## bcc Fe (Im-3m)
DFT-r2SCAN results
C12: 161.1 GPa
C44: 99.14 GPa
maximum site-projected spin moment: 2.736 μ_B
VRH Poisson's ratio: 0.344
polycrystalline longitudinal elastic wave velocity vl: 5.840 km/s
polycrystalline shear wave velocity: 2.850 km/s
observed: C12 135 GPa (α, single crystal, 298 K), C44 112 GPa (bcc, extrapolated to 0 K), ordered moment 2.2 μB (for Fe, neutron scattering), Poisson's ratio 0.288 (300 K), longitudinal speed of sound 5960 m/s (298 K, Armco iron), transverse speed of sound 3.24 km/s (α, 298 K)

## zincblende FeO, lattice parameters set to ZnO values
DFT-PBEsol results
C12: 143.1 GPa
C44: 4.81 GPa
maximum site-projected spin moment: 3.583 μ_B
VRH Poisson's ratio: 0.473
polycrystalline longitudinal elastic wave velocity vl: 5.745 km/s
polycrystalline shear wave velocity: 1.292 km/s
observed: FeO (Fm-3m): ordered moment 4.03 μB (for Fe, for the composition Fe₀.₉₉O, at 8 K, by neutron diffraction, on a powder); unstrained FeO (rock salt, Fm-3m): longitudinal speed of sound 6.35 km/s (polycrystal), transverse speed of sound 3.06 km/s (polycrystal)

## Co-Fe-Ga compound Co2FeGa (Fm-3m, #225)
DFT-PBEsol results
C12: 181.4 GPa
C44: 150.2 GPa
maximum site-projected spin moment: 2.729 μ_B
VRH Poisson's ratio: 0.302
polycrystalline longitudinal elastic wave velocity vl: 6.210 km/s
polycrystalline shear wave velocity: 3.307 km/s

## fcc Ni
DFT-PBEsol results
C12: 184.0 GPa
C44: 149.4 GPa
maximum site-projected spin moment: 0.628 μ_B
VRH Poisson's ratio: 0.296
polycrystalline longitudinal elastic wave velocity vl: 6.290 km/s
polycrystalline shear wave velocity: 3.386 km/s
observed: C12 147.3 GPa (single crystal, 293 K, adiabatic), C44 124.7 GPa (cubic, single crystal, 298 K), ordered moment 0.6 μB (fcc, for Ni, 0 K, neutron diffraction), Poisson's ratio 0.3 (annealed), longitudinal speed of sound 5850 m/s, or 5.85 km/s, transverse speed of sound 3.15 km/s (298 K, isotropic average from elastic moduli)

## Mn-Zn compound MnZn (Pm-3m, #221)
DFT (LDA) results
C12: 158.7 GPa
C44: 143.2 GPa
maximum site-projected spin moment: 2.672 μ_B
VRH Poisson's ratio: 0.340
observed: Mn0.50Zn0.50 (alloy, β1, CsCl type, Pm-3m): ordered moment 3.4 μB (for Mn, canted, total Mn moment, neutron diffraction)

## Fe4P (Pm-3m)
DFT (LDA) results
C12: 57.22 GPa
C44: -4.57 GPa
maximum site-projected spin moment: 3.142 μ_B

## NiCo3 (Pm-3m)
DFT-r2SCAN results
C12: 190.4 GPa
C44: 168.3 GPa
maximum site-projected spin moment: 1.933 μ_B
VRH Poisson's ratio: 0.314
polycrystalline longitudinal elastic wave velocity vl: 6.053 km/s
polycrystalline shear wave velocity: 3.152 km/s

## L12 Ni3Ga
r²SCAN+rVV10 results
C12: 172.6 GPa
C44: 136.3 GPa
maximum site-projected spin moment: 0.341 μ_B
VRH Poisson's ratio: 0.307
polycrystalline longitudinal elastic wave velocity vl: 5.948 km/s
polycrystalline shear wave velocity: 3.141 km/s
observed: C12 123.2 GPa (rectangular parallelepiped resonance), C44 107.5 GPa (rectangular parallelepiped resonance)

## fcc Co
DFT-r2SCAN results
C12: 169.9 GPa
C44: 160.2 GPa
maximum site-projected spin moment: 1.910 μ_B
VRH Poisson's ratio: 0.284
polycrystalline longitudinal elastic wave velocity vl: 6.193 km/s
polycrystalline shear wave velocity: 3.402 km/s
observed: C12 160 GPa (298 K), C44 92 GPa (298 K), Poisson's ratio 0.337 (β (fcc), 298 K); Co (P63/mmc): longitudinal speed of sound 5.73 km/s (polycrystal), transverse speed of sound 3000 m/s; Co (cubic close-packed (fcc), nanocrystalline, Fm-3m): ordered moment 1.8 μB (film, 21.6 nm, for Co, 300 K, SQUID magnetometry)

## PtMnSi (platinum manganese silicide) (F-43m, #216)
DFT-PBE results
C12: 127.2 GPa
C44: 38.88 GPa
maximum site-projected spin moment: 3.245 μ_B
VRH Poisson's ratio: 0.403
polycrystalline longitudinal elastic wave velocity vl: 4.343 km/s
polycrystalline shear wave velocity: 1.748 km/s

## L10 MnPt
DFT-r2SCAN results
remark: not the ground state
C12: 101.5 GPa
C13: 156.4 GPa
C33: 239.4 GPa
C44: 108.7 GPa
maximum site-projected spin moment: 4.091 μ_B
VRH Poisson's ratio: 0.307
observed: ordered moment 4.3 μB (tetragonal, for Mn, 290 K)

## gamma′-Ni3Al (Pm-3m)
DFT-PBE results
C12: 149.7 GPa
C44: 129.5 GPa
maximum site-projected spin moment: 0.257 μ_B
polarization-averaged intraband plasma energy: 4.311 eV
(ρλ)_avg over directions: 9.925 10⁻¹⁶ Ω m²
VRH Poisson's ratio: 0.295
observed: C12 149 GPa (L1_2, extrapolated to 0 K), C44 125.8 GPa (cubic, single crystal), ordered moment 0.075 μB (cubic Cu3Au type (L1_2), for Ni, magnetisation), Poisson's ratio 0.3 (L1_2)

## rutile HfO2 (P42/mnm, #136)
DFT-PBEsol results
C12: 196.2 GPa
C13: 152.2 GPa
C33: 473.6 GPa
C44: 102.7 GPa

## ZrCrN2 (zirconium chromium nitride) (P-3m1, #164)
DFT-PBEsol results
remark: not the ground state
C12: 93.94 GPa
C13: 175.6 GPa
C33: 587.0 GPa
C44: 160.0 GPa
maximum site-projected spin moment: 1.934 μ_B
VRH Poisson's ratio: 0.241

## MnFe (Pm-3m)
DFT-PBEsol results
C12: 218.2 GPa
C44: 172.2 GPa
maximum site-projected spin moment: 1.622 μ_B
VRH Poisson's ratio: 0.310
polycrystalline longitudinal elastic wave velocity vl: 6.870 km/s
polycrystalline shear wave velocity: 3.608 km/s

## HfCrCN (P4/mmm, #123)
DFT-PBEsol results
C12: 179.9 GPa
C13: 102.9 GPa
C33: 485.0 GPa
C44: 131.9 GPa
maximum site-projected spin moment: 1.984 μ_B
VRH Poisson's ratio: 0.228

## Pr (Fm-3m)
DFT-PBEsol results
C12: 19.40 GPa
C44: 41.54 GPa
maximum site-projected spin moment: 1.611 μ_B
observed: Pr (α-dcph, P63/mmc): ordered moment 0.36 μB (for Pr)

## Hf-Ru compound HfRu (Pm-3m, #221), lattice parameters set to HfCo values
DFT-PBEsol results
remark: doubtful
C12: 203.3 GPa
VRH Poisson's ratio: 0.314

## tetrataenite (FeNi)
DFT-PBEsol results
C12: 43.45 GPa
C13: 164.3 GPa
C33: 340.9 GPa
C44: 145.8 GPa
maximum site-projected spin moment: 2.542 μ_B
observed: Fe0.5Ni0.5 (alloy, Fm-3m): ordered moment 2.6 μB (for Fe, neutron diffraction and magnetometry)

## Pd3Fe (Pm-3m), on the lattice of Ni3Fe
DFT-PBE results
C12: 530.9 GPa
C44: 267.1 GPa
maximum site-projected spin moment: 2.858 μ_B
VRH Poisson's ratio: 0.367
polycrystalline longitudinal elastic wave velocity vl: 7.668 km/s
polycrystalline shear wave velocity: 3.518 km/s
observed: unstrained Pd3Fe (Cu3Au type, Pm-3m): ordered moment 2.86 μB (for Fe)

## PdMn2 (P-3m1)
DFT-PBE results
remark: not the ground state
C12: 54.78 GPa
C13: 37.71 GPa
C33: 212.3 GPa
C44: 45.12 GPa
maximum site-projected spin moment: 3.453 μ_B
VRH Poisson's ratio: 0.262

## CsCl-type CoSi
DFT-r2SCAN results
C12: 172.8 GPa
C44: 99.53 GPa
maximum site-projected spin moment: 0.943 μ_B
VRH Poisson's ratio: 0.326
polycrystalline longitudinal elastic wave velocity vl: 6.981 km/s
polycrystalline shear wave velocity: 3.546 km/s

## TiO2 (titanium oxide) (Fm-3m, #225), lattice parameters set to HfO2 values
DFT-PBE results
remark: doubtful
C12: -9.95 GPa

## Cu3Au-type Pt3V
DFT-r2SCAN results
C12: 191.5 GPa
C44: 143.2 GPa
maximum site-projected spin moment: 1.683 μ_B
VRH Poisson's ratio: 0.296
polycrystalline longitudinal elastic wave velocity vl: 4.792 km/s
polycrystalline shear wave velocity: 2.579 km/s
observed: Pt3V (phase not stated): ordered moment 1 μB (for V, 1.7 K, atomically ordered)

## Be-Cr-Co compound Be2CrCo (Fm-3m, #225)
DFT-PBEsol results
C12: 147.1 GPa
C44: 147.1 GPa
maximum site-projected spin moment: 2.129 μ_B
VRH Poisson's ratio: 0.293
polycrystalline longitudinal elastic wave velocity vl: 6.915 km/s
polycrystalline shear wave velocity: 3.741 km/s

## L12 MnPd3 (Pm-3m, #221)
DFT-PBE results
C12: 128.6 GPa
C44: 83.49 GPa
maximum site-projected spin moment: 3.927 μ_B
VRH Poisson's ratio: 0.331
polycrystalline longitudinal elastic wave velocity vl: 4.698 km/s
polycrystalline shear wave velocity: 2.364 km/s
observed: MnPd3 (long-period Cu3Au-type superlattice, I4/mmm): ordered moment 4.1 μB (powder, for Mn, neutron diffraction)

## GeSSe (P3m1, #156)
PBE+D3(BJ) results
C12: 44.56 GPa
C33: 32.82 GPa
C44: 10.79 GPa

## Ta-Co compound TaCo3 (Pm-3m, #221), lattice parameters set to TaRu3 values
PW91 results
C12: 64.38 GPa
C44: 78.64 GPa
maximum site-projected spin moment: 0.783 μ_B
VRH Poisson's ratio: 0.240
polycrystalline longitudinal elastic wave velocity vl: 3.924 km/s
polycrystalline shear wave velocity: 2.295 km/s

## V-Zr compound VZr (Pm-3m, #221)
DFT-PBEsol results
remark: not the ground state
C12: 86.28 GPa
C44: 30.62 GPa
maximum site-projected spin moment: 1.398 μ_B
VRH Poisson's ratio: 0.373
polycrystalline longitudinal elastic wave velocity vl: 4.630 km/s
polycrystalline shear wave velocity: 2.085 km/s

## Mn3Pt (Pm-3m)
DFT-PBEsol results
remark: not the ground state
C12: 204.1 GPa
C44: 249.1 GPa
maximum site-projected spin moment: 0.567 μ_B
VRH Poisson's ratio: 0.229
polycrystalline longitudinal elastic wave velocity vl: 6.541 km/s
polycrystalline shear wave velocity: 3.878 km/s
observed: ordered moment 3 μB (for Mn, give or take 0.3, at 77 K, by neutron diffraction, on a powder)

## Cu3Au-type Zn3Mn
DFT-PBE results
remark: not the ground state
C12: 67.75 GPa
C44: 69.68 GPa
maximum site-projected spin moment: 2.897 μ_B
VRH Poisson's ratio: 0.266
polycrystalline longitudinal elastic wave velocity vl: 4.443 km/s
polycrystalline shear wave velocity: 2.511 km/s
observed: Zn3Mn (α): ordered moment 2.5 μB (for Mn, neutron diffraction)

## V-Mn-Hf compound VMn2Hf (Fm-3m, #225)
DFT-PBEsol results
C12: 109.8 GPa
C44: 50.03 GPa
maximum site-projected spin moment: 0.483 μ_B
VRH Poisson's ratio: 0.332
polycrystalline longitudinal elastic wave velocity vl: 5.323 km/s
polycrystalline shear wave velocity: 2.667 km/s